Simulation summary

When (SF3)(BF4) (Pnma) is measured, the volume is 13.77 Å³/atom (diffraction). Within r²SCAN+rVV10, (SF3)(BF4) (space group P213, cubic) (no spin) is found to have an atomic volume of 12.7 Å3/atom.
Within Boltzmann equation in PET-MAD, on a structure that the potential relaxed and DFT didn't, Fe3GaAlSi3 (space group P-1, triclinic) (temperature: 300) is found to have a κC/(κP + κC) at 300 K (phonon BTE, ML potential) of 4.00 %, a proportion of heat-carrying phonon scattering due to 4-phonon interactions at 300 K (Peierls-Boltzmann equation, machine-learning force field) of 4.0 %, a phonon mean free path at 50% cumulative lattice thermal conductivity at 300 K (BTE, machine-learning potential) of 41.9 nm, an a-axis lattice thermal conductivity at 300 K (BTE, machine-learned potential) of 9.35 W/m·K, a κph,b (300 K, MLIP + BTE) of 9.15 W/m·K and a lattice thermal conductivity κL in the c direction at 300 K from the phonon BTE with a machine learning interatomic potential of 8.04 W/m·K.